Calculations on AlGaB2As4 (No. 111) (on the lattice of AlGaB2P4) with PBEsol yield an average nearest-neighbor distance ⟨d_NN⟩ of 2.109 Å and an avg. NN distance at the As site (4 neighbors) of 2.171 Å.
When unstrained Mg2Pb (Fm-3m) is measured, the volume is 26.62 Å³/atom (diffraction). With PBE, we obtain for Mg2Pb (No. 225) (-3% uniaxial strain along [001]) a V/N of 27.1 Å³/atom.
Calculations on PdAuSn8 (No. 21) with PBEsol yield a V/N of 24.2 Å³/atom.
Measurements on Si (Fd-3m) find a volume of 20.02 Å³/atom (298 K, diffraction). With LAK, we obtain for Si a V/N of 20.4 Å³/atom.
With PBEsol, we obtain for Al3PAs2 (No. 44) a bulk modulus B_0 of 77 GPa.
With MACE-MPA-0 (machine-learned potential), we obtain for La2Ni2Ga3Al (No. 38) (-3% biaxial strain in the (010) plane) a strain energy E_s of 19.23 meV/atom and a ⟨σ_∥⟩ (tension positive) of -5.318 GPa.
With r²SCAN, we obtain for D019 Ti3Ga (No. 194) (+1.5% uniaxial strain along [11-20]) a mean ε_trans of -0.478 %.
With PBEsol, we obtain for InAl5N6 (No. 8) (-1.2% biaxial strain in the (100) plane) (remark: doubtful) a harmonic mean of the directional hole effective masses of 0.956 m_e.
Experimentally, InN (P63mc) has a Debye temperature of 660 K (calorimetric, fit over narrow temperature range, heat capacity Debye fit). Calculations on cubic InN with GFN1-xTB (tight binding) yield a v_t (polycrystal) of 2.237 km/s and a Θ_D (elastic) of 287.9 K.
Calculations on an ultrathin sheet of BGeTe with MS2 (remark: doubtful: the gap is so narrow that the bands may be crossed or inverted) yield a theoretical lowest direct band-gap energy E_dir of 0.672 eV.
With PBE, we obtain for Ag4Rh2HgSi (No. 160) a density of electronic states g(E) within roughly 0.2 eV on either side of the Fermi level of 0.503 states/eV per atom.
With PBE, we obtain for WRe3 (No. 123) a bulk modulus B_0 of 351 GPa.
With LDA, we obtain for CSi3 (No. 63) a density of electronic states g(E) within roughly 0.2 eV on either side of the Fermi level of 0.119 states/eV per atom.
Calculations on Be3ZnO4 (No. 121) (+1% biaxial strain in the (001) plane) with PET-MAD-S 1.6 (machine-learned potential) yield a strain energy E_s of 1.284 meV/atom and a ⟨σ_∥⟩ (tension positive) of 2.568 GPa.
With PBE, we obtain for TaNb3As2P2 (No. 8) (+1.6% uniaxial strain along [100], other dimensions held) an average nearest-neighbor distance ⟨d_NN⟩ of 2.574 Å, a shortest Nb–neighbor distance in the first coordination shell of 2.550 Å and a first-shell Nb bond distance (max.) of 2.654 Å.
With PBEsol, we obtain for Cs2AgFeCl6 (No. 123) a formation energy from the elements of -1.25 eV/atom.
Calculations on Ru3NiCuAl3 (No. 38) (-0.5% biaxial strain in the (001) plane) with PBE yield a lattice parameter along the a axis of 3.000 Å, a cell length b of 8.320 Å, a lattice constant c of 8.339 Å, a ρ_calc of 8.079 g/cm^3, an average nearest-neighbor distance ⟨d_NN⟩ of 2.546 Å and a shortest Ru–neighbor distance in the first coordination shell of 2.558 Å.
Calculations on cubic diamond (C) (-3% biaxial strain in the (001) plane) with MACE-MPA-0 (machine-learned potential) yield a strain energy E_s of 29.18 meV/atom and a ⟨σ_∥⟩ (tension positive) of -28.88 GPa.
Calculations on ScGeSe2I (No. 119) (-2.4% biaxial strain in the (001) plane) with PBEsol yield a strain energy E_s of 7.395 meV/atom and a ⟨σ_∥⟩ (tension positive) of -1.769 GPa.
With PBE+U, we obtain for As4MnOs2O14 (No. 2) a V/N of 13.3 Å³/atom.
Calculations on Pb6S5Se (No. 12) (at 1 GPa) with r²SCAN yield a V/N of 26.7 Å³/atom.
With PET-OMat-S (machine-learned potential), we obtain for Mg2AsI (No. 160) (at 2 GPa) a V/N of 30.1 Å³/atom.
With WC, we obtain for MnFe2Co (No. 156) a net spin moment of 0.41 Bohr magnetons per atom.
With PBE, we obtain for SiGe (No. 38) a lattice parameter along the a axis of 3.972 Å, a cell length b of 7.934 Å, a lattice constant c of 11.22 Å, a ρ_calc of 3.785 g/cm^3, an average nearest-neighbor distance ⟨d_NN⟩ of 2.405 Å and a shortest Si–neighbor distance in the first coordination shell of 2.376 Å.